InNbO4 [F-43m] by r²SCAN => volume 29.5 Å³/atom; vs experimental value: InNbO4 (P2/c): volume 11.96 Å³/atom (diffraction)
chalcopyrite ZnSnAs2 [I-42d], -1.6% uniaxial strain along [001] by PBEsol+U => volume 24.7 Å³/atom; vs experimental value: unstrained ZnSnAs2 (I-42d): volume 25.04 Å³/atom (diffraction)
Al3InP3Sb [No. 25] by LDA => volume 23.1 Å³/atom
CaIrNiSi2 [I-4m2] by r²SCAN => volume 15.9 Å³/atom
BaSi6N8O [No. 44], at 3 GPa by r2SCAN+SOC => volume 11.7 Å³/atom
Hf2S [No. 164] by optB88-vdW => volume 19.4 Å³/atom
SbSe2 [No. 12] by rVV10 => volume 29.5 Å³/atom
Au3TaTe4 [P-43m] by PBEsol => volume 29.8 Å³/atom
AlTa8 [No. 139], +1% biaxial strain in the (001) plane by r2SCAN+SOC => volume 17.9 Å³/atom
Mo2Sc4AsTe [No. 65] by HSE06 => volume 21.0 Å³/atom
ScRbO2 [No. 194], at 4.5 GPa by HSE06 => volume 14.0 Å³/atom; vs experimental value: ScRbO2 (P63/mmc) at ambient pressure: volume 14.63 Å³/atom (diffraction)
SnMoW [No. 139] by SevenNet-0 (machine-learned potential) (remark: doubtful: it relaxed to a cell whose proportions differ from the given one's by over 8%) => volume 20.0 Å³/atom
AlBi3O [No. 221] by vdW-DF3-opt1 => volume 24.1 Å³/atom
Cu2Ni3 [No. 166], at 8 GPa by r2SCAN+rVV10 => volume 10.3 Å³/atom
CdScCsF6 [No. 149] by r²SCAN => volume 20.4 Å³/atom
Cs2TiI6 [Fm-3m] by HSE06 => volume 44.9 Å³/atom
Al2InScN4 [No. 115] by r2SCAN+rVV10 => volume 12.5 Å³/atom
PdF4 [No. 43], +2.4% biaxial strain in the (001) plane by MACE-MPA-0+D3(BJ) (machine-learned potential) => volume 13.7 Å³/atom; vs experimental value: unstrained PdF4 (Fdd2): volume 12.57 Å³/atom (diffraction)
Cd3ZnS2Te2 [P3m1], at 3 GPa by optB88-vdW+U => volume 27.3 Å³/atom
AgH2N [No. 113] by r2SCAN+D3(BJ) => volume 9.1 Å³/atom
V2HfBaO8 [No. 164], +2% biaxial strain in the (10-10) plane by PBEsol => volume 16.7 Å³/atom
In2Ba3O5Se [No. 123] by r²SCAN => volume 19.0 Å³/atom
Sn8Si7C [No. 160] by PBEsol => volume 25.5 Å³/atom
HfGeO4 [No. 18] by PBEsol => volume 10.7 Å³/atom; vs experimental value: HfGeO4 (I41/a): volume 10.34 Å³/atom (diffraction)
InAl2PAs2 [I-4m2] by GFN1-xTB (tight binding) => volume 23.3 Å³/atom
Zr2Ni2GaSb [I-42d] by LDA+U => volume 16.8 Å³/atom
AgScTe2 [No. 113] by LDA => volume 24.7 Å³/atom
ZnMgLi2Cs2S4 [No. 21] by r²SCAN => volume 24.0 Å³/atom
MoNb3CN2 [No. 71] by HSE03 => volume 11.6 Å³/atom
CoScC2 [No. 129] by OFR2 => volume 10.0 Å³/atom
GaMo2C MAX phase [No. 194], -1% uniaxial strain along [1-100] by HSE06 => volume 13.0 Å³/atom
CV2 [No. 164] by PBEsol => volume 10.6 Å³/atom; vs experimental value: CV2 (Pbcn): volume 10.99 Å³/atom (diffraction)